First-principles data

r2SCAN gives La47Ni15CuC (space group Cm) an E_form of -0.14 eV/atom.

HSE06 predicts that löllingite-type RuAs₂ has an E_form of -0.59 eV/atom.

r2SCAN predicts that RuIrSiP (space group No. 14) has an E_form of -0.62 eV/atom.

r2SCAN predicts that TlTiTe2 (space group P63/mmc) has an E_form of -0.65 eV/atom.

r2SCAN gives Pt2Si3 (space group R3m) an E_form of -0.35 eV/atom.

HSE06 gives RbNaGe₂O₅ (space group No. 33) an E_form of -1.80 eV/atom.

r2SCAN gives YAl₂ (space group No. 65) an E_form of -0.39 eV/atom. In experiments on YAl2 (Fd-3m), the formation enthalpy is -160.4 kJ/mol (Calvet calorimetry).

r²SCAN+rVV10 predicts that K8Ag8Mg8HfSn7O32 (space group P1) has an E_form of -1.95 eV/atom.

r2SCAN predicts that Sc2MgCu2 (space group P4/mbm) has an E_form of -0.23 eV/atom.

r²SCAN+rVV10 predicts that CaBiN (space group Cmcm) has an E_form of -0.48 eV/atom.

r2SCAN predicts that TiRuO₄ (space group No. 65) has an E_form of -2.20 eV/atom.

r2SCAN gives LaPtP (space group No. 187) an E_form of -1.55 eV/atom.